DFT results

At the DFT (LDA) level, Cd2NiO3 [P-3m1] shows a calculated electronic band gap of 0.00 eV. At the DFT-PBEsol level, B2 IrAl [Pm-3m] (at 4 GPa) shows a DOS within ~0.2 eV of E_F of 0.293 states/eV per atom and a mean carrier speed at the Fermi energy of 4.320 10⁵ m/s. At the r2SCAN+SOC level, Ge1 Sb1 [No. 53] shows a DOS within ~0.4 eV of E_F of 0.426 states/eV per atom. According to PET-OMat-S (machine-learned potential), Pt2Pb3 intermetallic [No. 164] has a lowest zone-center optical phonon frequency (negative if imaginary) of 41.72 1/cm. At the DFT-PBEsol level, ordered Sn0.625Ge0.375O [No. 107] shows a strong-absorption onset (α = 10 μm⁻¹) of 2.260 eV, a R at 589 nm of 33.15 %, an index of refraction at 589 nm of 3.695, an extinction coefficient at 589 nm of 0.257, an index of refraction at 193 nm of 1.574 and an extinction coefficient at 193 nm of 1.264. According to DFT-r2SCAN, Au3InSb2 (gold indium antimonide) [No. 63] (+1% strain applied along the [100] axis) has a DOS within ~0.4 eV of E_F of 0.356 states/eV per atom, a strain-induced change in total energy of 0.264 meV/atom and a longitudinal stress in uniaxial tension (+) or compression (−) of 0.389 GPa. At the DFT-PBEsol level, Mn2Mo3Pt2Ni3 intermetallic [No. 123] (in the Mn2Fe3Pt2Ni3 lattice) shows a DOS within ~0.2 eV of E_F of 1.013 states/eV per atom, a spin polarization near E_F of -8.30 %, an isotropic shear modulus μ (Hill approximation) of 127.4 GPa, an E_Hill of 333.2 GPa, a c11 of 434.4 GPa and a c12 of 130.2 GPa. According to MACE-MPA-0 (machine-learned potential), UFe2P2 [P4/nmm] has a heat of formation of -0.81 eV per atom. At the DFT-PBEsol level, trirutile MgTa2O6 (-1.5% strain applied along the [110] axis) shows a calculated electronic band gap of 2.97 eV. Experiment gives MgTa2O6 (P42/mnm) an optical gap of 4.28 eV (at an unstated temperature, from the absorption edge in transmission, on a single crystal). According to DFT (LDA), Cu10AlPt intermetallic [No. 189] has a cell volume per atom of 11.5 Å³ per atom. According to DFT-HSE06, Al1 B2 Ga2 P5 [No. 160] (ordering with R3m symmetry, 43% of pairs unlike) (remark: doubtful: it includes the strain energy of another functional's geometry) has a total energy minus that of the R3m configuration in which 14% of pairs are unlike of 14.64 meV/atom. At the AM05 level, Li14Mn2O9 [P-3] shows a largest on-site spin moment of 4.112 Bohr magnetons. At the DFT-PBEsol level, Rb2KHg3Bi2 intermetallic [No. 166] shows a cell volume per atom of 34.6 Å³ per atom. According to HSE06@PBE, orthorhombic SiSe2 [No. 72] (under biaxial strain of +1.5% in the (001) plane) has a calculated direct gap E_g,dir of 2.912 eV. According to PET-OMat-S (machine-learned potential), MgY2 intermetallic [No. 139] (under biaxial strain of +0.75% in the (100) plane) has a cell volume per atom of 29.3 Å³ per atom. At the DFT-HSE06 level, IrCoPb2 [P4/mmm] shows a calculated electronic band gap of 0.00 eV.